compound; symmetry; system; functional; remark; result; experimental value
orthorhombic Ba₄Bi₄CuIn; Pmmm; -; r²SCAN; -; heat of formation -0.7 eV/atom; -
trigonal CdCo₂NbP₃; P3m1; -; r2SCAN+rVV10; -; "density 6.85 g/cm^3; energy relative to competing phases 68 meV atom⁻¹; E_coh 4.66 eV/atom; DOS at the Fermi level 0.54 per eV per atom"; -
orthorhombic BMo₄; Cmcm; -; r²SCAN; -; "density 9.68 g/cm^3; energy relative to competing phases 19 meV atom⁻¹; E_coh 5.93 eV/atom; DOS at the Fermi level 0.56 per eV per atom"; -
tetragonal KN₁₂Sr₅Ti₄V₂; P4mm; -; r²SCAN; -; "site magnetic moment (max.) 0.41 μB; energetic preference for ferromagnetism over the lowest-lying alternative ordering -43 meV per magnetic atom"; -
monoclinic LaMgNaO₆W; P2₁; -; r²SCAN; -; volume 12 Å3/atom; LaMgNaO6W (C2/m): volume = 12.05 Å³/atom (diffraction)
trigonal AlCrV; P3m1; -; r²SCAN; -; volume 14 Å3/atom; -
monoclinic OsTbTe₄Tm₄; C2/m; -; r2SCAN+rVV10; -; volume 28 Å3/atom; -
monoclinic divanadium trioxide; -; element: V; PBEsol+U+V; -; "mean U_LR 6.06 eV; linear-response inter-site V averaged over the ligands 1.10 eV; d-orbital contribution to the valence band maximum from PBEsol+U+V 51 %"; -
InGaV2O6; C2/m; -; r2SCAN+U; -; "density 5.57 g/cm^3; energy relative to competing phases 29 meV atom⁻¹"; -
hexagonal CaMn₃O₄; P6₃mc; -; r²SCAN; -; theoretical direct band gap 1.07 eV; -
orthorhombic N₅NbNiTi₂; Cmcm; -; r²SCAN; -; "site magnetic moment (max.) 1.40 μB; net magnetization 0.00 T; energetic preference for ferromagnetism over the lowest-lying alternative ordering -53 meV per magnetic atom"; -
orthorhombic LaS₅SiY; Pmc2₁; -; r2SCAN+rVV10; -; "density 4.32 g/cm^3; energy relative to competing phases 128 meV atom⁻¹; E_coh 5.34 eV/atom"; -
tetragonal Ni₂Pd₃; I4/mmm; -; PBEsol+DMFT at 600 K with a fixed double counting, paramagnetic; -; "energy gap from paramagnetic DMFT 0.0 eV; m*/m_band (DMFT) 2.05; Sommerfeld parameter γ per f.u. in dynamical mean-field theory (DMFT) 66.0 mJ/(mol K²); maximum root-mean-square z component of the instantaneous local moment in DMFT 1.08 μB; max. long-lived local moment m_z (DMFT, PM phase) 0.61 μB"; -
trigonal CuNi₂Pd₃; P3̄m1; -; r²SCAN; -; "energy relative to competing phases 57 meV atom⁻¹; DOS at the Fermi level 0.67 per eV per atom"; -
rhombohedral AlMg₂NbO₆; R3; -; r²SCAN; -; volume 10 Å3/atom; -
orthorhombic CMn₂(210) slab; Pnnm; -; GGA-PBEsol; -; surface energy γ 2.7 J/m^2; -
rhombohedral OPtSn; R32; -; r2SCAN+rVV10; -; "density 10.19 g/cm^3; energy relative to competing phases 403 meV atom⁻¹; E_coh 4.96 eV/atom"; -
orthorhombic CaMg₂Te₃; Cmc2₁; -; r²SCAN; -; theoretical direct band gap 3.19 eV; -
orthorhombic In₂SnTi; Pbam; -; r²SCAN; -; volume 23 Å3/atom; -
CaI2; P42/mnm; -; HSE; -; theoretical electronic band gap 4.4 eV; CaI2 (P-3m1): band gap = 6.0 eV
triclinic MgN₄WZr; P1̄; without spin polarization; r²SCAN; -; volume 12 Å3/atom; -
Ti5CoC5; P4/nmm; -; r²SCAN; the magnetic order is undecided; "site magnetic moment (max.) 1.96 μB; net magnetization 0.20 T; unsigned degree of spin polarisation at E_F 15 %; energetic preference for ferromagnetism over the lowest-lying alternative ordering 3.2 meV per magnetic atom"; -
tetragonal Fe₂PdRh; I4/mmm; -; r²SCAN; -; theoretical electronic band gap 0.0 eV; -
monoclinic Ca₂O₈Ru₃; C2/m; -; r²SCAN; -; heat of formation -1.8 eV/atom; -